Simulation summary

B4 ZnO (+2% [11-20] uniaxial strain) was studied in DFT-PBEsol, where its V/N equals 11.8 Å^3/atom. When unstrained ZnO (P63mc) is measured, the volume is 11.90 Å³/atom (298 K, diffraction).
Li4CuSi (P4/mmm) was studied in DFT-r2SCAN, where its V/N equals 18.9 Å^3/atom.
Within MACE-MPA-0 (machine-learned potential), MnFe2Pt (I4/mmm) (remark: not the ground state; doubtful: it relaxed to a cell whose proportions differ from the given one's by over 8%) is found to have a V/N of 13.0 Å^3/atom.
Within DFT-r2SCAN, chalcopyrite AgInS2 (I-42d) (-4.5% biaxial strain in the (001) plane) is found to have a V/N of 23.9 Å^3/atom. In the lab, unstrained AgInS2 (I-42d) shows a volume of 24.16 Å³/atom (diffraction).
WP2 (Cmc21) (+2% biaxial strain in the (001) plane) was studied in PET-OMAD-S (machine-learned potential), where its V/N equals 14.9 Å^3/atom. Experimentally, unstrained WP2 (Cmc21) has a volume of 14.64 Å³/atom (diffraction).
Within DFT-r2SCAN, ordered HgAs1.25P0.75 (P1) is found to have a V/N of 25.9 Å^3/atom.
YScAl2N4 (C2/m) was studied in MACE-MPA-0 (machine-learned potential), where its V/N equals 10.8 Å^3/atom.
Ga3NPSb (P3m1) was studied in DFT-HSE06, where its V/N equals 19.8 Å^3/atom.
Within SOGGA, Ta2VB4 (Immm) is found to have a V/N of 9.7 Å^3/atom.
FrAu2CuTe2 (C2/m) was studied in DFT-r2SCAN, where its V/N equals 35.4 Å^3/atom.
Within mBEEF, NaMgSb (P4/nmm) is found to have a V/N of 27.0 Å^3/atom. Experiment gives it a volume of 27.57 Å³/atom (diffraction).
Within GFN1-xTB (tight binding), Ge2Si2C (R3m) is found to have a V/N of 18.1 Å^3/atom.
Within PET-OMAD-S (machine-learned potential), In2Al5As6Sb (R3m) is found to have a V/N of 25.1 Å^3/atom.
TaNbGe (Fmmm) was studied in DFT-PBEsol, where its V/N equals 16.6 Å^3/atom.
AgCu2PS4 (Pmn21) was studied in PBEsol+D3, where its V/N equals 17.5 Å^3/atom.
Within HSE06+D3(BJ), SbSeI (C2/m) is found to have a V/N of 30.7 Å^3/atom. As measured, SbSeI (Pnma) has a volume of 31.15 Å³/atom (diffraction).